DFT results

Calculations on orthorhombic Cr₂SiO₄ (chromium(II) orthosilicate) (space group Fddd, no. 70) with rVV10 yield a Cr spin magnetic moment ms of 2.58 Bohr magnetons.
Calculations on thortveitite-type manganese pyrophosphate with PBE0 yield a calculated smallest direct band-gap energy Eg,dir of 6.18 eV.
With PBE+U, we obtain for brownmillerite-type dicalcium ferrite (remark: in its own antiferromagnetic order) a magnetization M of 0.00 μB per atom.
With LDA, we obtain for monoclinic Eu₂W₃O₁₂ (europium(III) tungstate) (space group C2/c, no. 15) a magnetization M of 0.71 μB per atom.
With BLYP, we obtain for FeSi-type cobalt monosilicide a C33 of 255 GPa, a C44 of 99.3 GPa and a C66 of 99.3 GPa. When it is measured, the C44 is 118.5 GPa (single crystal, 6.5 K, sound velocities).
With AM05, we obtain for chalcopyrite copper gallium telluride a modulus of elasticity in shear (isotropic) of 26.9 GPa, an E (polycrystalline average) of 69.1 GPa, an aggregate Poisson's ratio of 0.284, a C11 of 77.1 GPa, a C12 of 41.9 GPa and a C13 of 41.6 GPa. As measured, it has a Young's modulus of 60.4 GPa (chalcopyrite, ultrasound).
Calculations on trigonal Ba₃NiTa₂O₉ (barium nickel tantalate) (space group P3̄m1, no. 164) with PBE+D3 yield a Ni spin magnetic moment ms of 1.59 Bohr magnetons.
With PBEsol, we obtain for D019 Mn₃Ge (remark: in its own antiferromagnetic order) a magnetization M of 0.00 μB per atom. As measured, Mn3Ge (D0_22, I4/mmm) has a saturation moment per atom of 0.23 μB (298 K, composition Mn3.4Ge).
With BLYP, we obtain for NaCl-type ytterbium monosulfide a formation energy per atom of -2.14 eV/atom. Experimentally, it has a formation enthalpy of -97.9 kcal/mol (298 K).
With BLYP, we obtain for monoclinic Ag₃VO₄ (silver orthovanadate) (space group C2/c, no. 15) a formation energy per atom of -1.27 eV/atom.
With LAK, we obtain for tetragonal LuNi₂B₂C (lutetium nickel borocarbide) (space group I4/mmm, no. 139) a formation energy per atom of -0.42 eV/atom.
Calculations on half-Heusler NiMnSb (at the r2SCAN geometry) with HSE06 yield a calculated Eg of 0.00 eV. In experiments on NiMnSb (F-43m), the band gap is 0 eV (C1_b half-Heusler, metallic, no gap).
Calculations on Ba3MgSb2O9 (space group P63/mmc) with r2SCAN+D3 yield a low-frequency dielectric constant of 16.4. Experimentally, Ba3MgSb2O9 (P63/mmc) has a static permittivity of 21.5 (ceramic, at 5.1 GHz).
With LAK, we obtain for 1T-CrTe2 (space group P-3m1) (remark: in its own antiferromagnetic order) a magnetization M of 0.00 μB per atom. Measurements on it find a saturation moment per atom of 0.5667 μB.
With optB88-vdW, Reuss's bound, as under hydrostatic pressure, we obtain for szomolnokite (FeSO₄·H₂O) (space group C2/c, no. 15) a bulk modulus of 50 GPa. Experimentally, it has a bulk modulus of 45.2 GPa (high-pressure XRD).
Calculations on cubic IrZr (space group Pm3̄m, no. 221) with OFR2 yield a magnetization M of 0.00 μB per atom.
With HSE06, we obtain for tetragonal BaCuSF (barium copper sulfur fluoride) (space group P4/nmm, no. 129) a volume per atom of 19.2 A^3/atom.
Calculations on orthorhombic silicon diselenide with r2SCAN yield a lattice constant a of 6.269 angstrom, a b-axis lattice constant of 9.951 angstrom and a lattice parameter c of 5.875 angstrom. As measured, it has a = 6.003 Å (quoted from Pearson's Handbook, on the paper's own axes).
Calculations on HoIr (space group Pm-3m) with HSE06 (remark: in its own antiferromagnetic order; 4f moments left out) yield a magnetization M of 0.00 μB per atom.
Calculations on rocksalt potassium bromide (space group Fm3̄m, no. 225) with HSE06 yield a lattice constant a of 6.647 angstrom. Experiment gives KBr (Fm-3m) a = 6.59 Å (rock salt, single crystal, X-ray diffraction).
Calculations on beryl (Be₃Al₂Si₆O₁₈) with r2SCAN+D3 yield a low-frequency dielectric constant of 5.2. As measured, it has a static permittivity of 6.75 (beryl).
Calculations on Cu2SnS3 (space group Cc) with revPBE+D3 yield a formation energy per atom of -0.29 eV/atom. Measurements on it find a formation enthalpy of -263.8 kJ/mol (powder, measured enthalpy of 2CuS + SnS reaction).
Calculations on CaPtO3 (space group Cmcm) with HSE06+D3 yield a formation energy per atom of -1.69 eV/atom.
With PBEsol, harmonic, on the crystal relaxed again in that, we obtain for chalcostibite CuSbS2 (space group Pnma) a NAC-corrected ω_max at Γ of 343 cm⁻¹.